crystal; space group; system; functional; remark; result; expt.
VTl₂Cl₅F; I4mm; -; DFT (PBEsol); doubtful: the cell and its end members may not have kept one structure; alloy formation enthalpy from the Fm-3m parent compounds Tl₂VF₆ and Tl₂VCl₆ -5.414 meV/atom; -
AlBiO₃; -; film, in (001) orientation,, thickness: approx. 10 Å, indexing: ordered cell, substitution: La for outermost Bi; mBEEF; -; theoretical energy band gap 3.46 eV; -
ZnCu₂SiSSe₃; Cm; (010)-oriented surface, film thickness 3.8 Å; HSE06 hybrid DFT; -; theoretical energy band gap 2.95 eV; -
ScAuAg; -; (110) film, about 7 Å thick, with Pd for the outermost Ag; GAM; doubtful; electronic density of states near the Fermi level (within about 0.2 eV) 0.673 states/eV per atom; -
Sn₃InAg₁₂; P4/mmm; V_Ag⁰ center (site 3 of 5), 32-atom supercell; r2SCAN meta-GGA; -; electronic density of states near the Fermi level (within about 0.4 eV) 0.330 states/eV per atom; -
Sn₃InAu₄Sr₂; P-4m2; Mg_In center, on 1 of 4 sublattice sites; DFT (PBEsol); -; ΔE_sub -0.43 eV; -
MnPbIn₂Cl₆; R-3; V_In⁰ center, 30-atom supercell; MS0; -; "total magnetic moment per cell 14 μB; maximum site-projected spin moment 4.456 μB"; -
Pb₂MgSe₃; P-3m1; V_Se⁰ center (site 3 of 4), 48-atom supercell; HSE06 hybrid DFT; -; "theoretical widest gap in the density of states around EF 0.545 eV; theoretical HOMO-LUMO gap 0.545 eV"; -
ordered Mg₂PtIn₀.₅Al₀.₅; P-6m2; (11-20)-oriented surface, film thickness 6.7 Å; HSE06 hybrid DFT; -; work function φ 4.09 eV; -
Pb7SSe4Te2; I4mm; neutral Se vacancy (site 4 of 4), 28-atom cell, from the pure elements; r²SCAN+rVV10; -; energy of formation 2.31 eV; -
PdNaKS₂; Cmc2₁; (010)-oriented surface, film thickness 5.5 Å; HISS; -; conduction band minimum below the vacuum level 1.24 eV; -
Pt5Ni4; -; (001) film, about 8 Å thick ({210} on the underlying cubic axes), with Cu for the outermost Ni; DFT-LDA; -; net magnetic moment μ 0.23 Bohr magnetons per atom; -
Sn₃TiS₈; R-3m; -; r2SCAN meta-GGA; -; "theoretical widest gap in the density of states around EF 0.877 eV; theoretical HOMO-LUMO gap 0.877 eV"; -
SrGe₂As₂; R-3m; two-dimensional structure, 1L nanosheet; rev-vdW-DF2; -; heat of formation -0.32 eV atom⁻¹; -
ordered Mg₀.₁₂₅Cd₀.₈₇₅S₀.₁₂₅Se₀.₈₇₅; P3m1; Ga_Cd center (site 6 of 7), on 1 of 21 sublattice sites; r²SCAN+SOC; doubtful: it includes the strain energy of another functional's geometry; ΔE_sub 1.14 eV; -
Ta2Nb5; I4/mmm; (110) surface, 9.3 Å film; r2SCAN meta-GGA; -; electronic density of states near the Fermi level (within about 0.2 eV) 1.306 states/eV per atom; -
Cu₃Au₅; Cmmm; -; rev-vdW-DF2; -; electronic density of states near the Fermi level (within about 0.4 eV) 0.303 states/eV per atom; -
AlNb₂Sb₃; P-4m2; Sbᵢ⁰ center, 24-atom cell, μi = μi(pure element); BLYP; doubtful: it includes the strain energy of another functional's geometry; energy of formation 7.78 eV; -
Ga₇As₅Sb₂; R3m; -; vdW-DF-cx; doubtful: it includes the strain energy of another functional's geometry; heat of formation -0.23 eV atom⁻¹; -
hexagonal close-packed Sn; -; (11-20)-oriented surface, film thickness 11.8 Å; HSE06 hybrid DFT; -; theoretical energy band gap 0.00 eV; bulk Sn (α, Fd-3m): band gap = 0.0 eV (0 K)
D03 Fe₃Si; -; -; mBEEF; -; "electronic density of states near the Fermi level (within about 0.4 eV) 0.733 states/eV per atom; spin polarisation of the electronic states near the Fermi level -16.25 %; maximum site-projected spin moment 2.630 μB"; ordered moment = 1.2 μB (for Fe)
ordered Cs₁.₅Rb₀.₅PdH₂; Amm2; -; HSE06 hybrid DFT; -; average distance between Rb and its 5 nearest neighbours 3.172 Å; -
GaMn₃Hf₂; P6₃/mmc; -; r2SCAN meta-GGA; -; electronic density of states near the Fermi level (within about 0.4 eV) 0.843 states/eV per atom; -
UCu2Si2; I4/mmm; Sr substituting for U, 1 in 5; r2SCAN meta-GGA; -; "electronic density of states near the Fermi level (within about 0.4 eV) 0.531 states/eV per atom; spin polarisation of the electronic states near the Fermi level 57.71 %; total magnetic moment per cell 9.895 μB; maximum site-projected spin moment 2.341 μB"; -
NiWO4; P2/c; (010) surface, 5.6 Å film; PBEsol+DMFT; not the ground state; "largest lasting magnetic moment of any d shell in the paramagnetic regime 1.878 μB; maximum short-time (τ = 0) d-shell moment 1.914 μB"; -
cubic TiRb₂F₆; -; S_F center, on 1 of 24 sublattice sites; mBEEF; -; total magnetic moment per cell 1 μB; -
In₆IrSe₂S; P1; Sn_In center (site 6 of 6), x_Sn = 5.56%; DFT (PBEsol); doubtful: the cells may differ in a second way, such as a distortion that only some of them made, so their differences needn't come from the stated change; electronic density of states near the Fermi level (within about 0.4 eV) 0.207 states/eV per atom; -
Mo3VSeTe7; P3m1; As substituting for Te (site 6 of 7), 1 in 21; r²SCAN+rVV10; doubtful: the moment doesn't fit the electron count, so bands are partly filled on this k-mesh; "total magnetic moment per cell 3.09 μB; maximum site-projected spin moment 1.149 μB"; -
Ag₂Ta₃; I4/mmm; -; EAM (force field); doubtful: it relaxed to a cell whose proportions differ from the given one's by over 8%; "shear modulus (VRH average) 46.28 GPa; VRH-averaged elastic modulus E 125.0 GPa; elastic stiffness coefficient c11 173.9 GPa; elastic stiffness coefficient c12 120.4 GPa; elastic stiffness coefficient c13 124.9 GPa; elastic stiffness coefficient c33 163.4 GPa"; -
AlNi₂Hf₂Sb; Fdd2; Zr_Hf center, on 1 of 8 sublattice sites; HSE06 hybrid DFT; -; "theoretical widest gap in the density of states around EF 0.678 eV; theoretical HOMO-LUMO gap 0.678 eV"; -
ZB InP; -; -; AM05; -; "theoretical widest gap in the density of states around EF 0.578 eV; theoretical HOMO-LUMO gap 0.578 eV"; band gap = 1.35 eV (sphalerite, at Γ)
SiGe; Pmm2; Mg substituting for Si (site 3 of 5), 1 in 16; r2SCAN meta-GGA; -; ΔE_sub 1.73 eV; -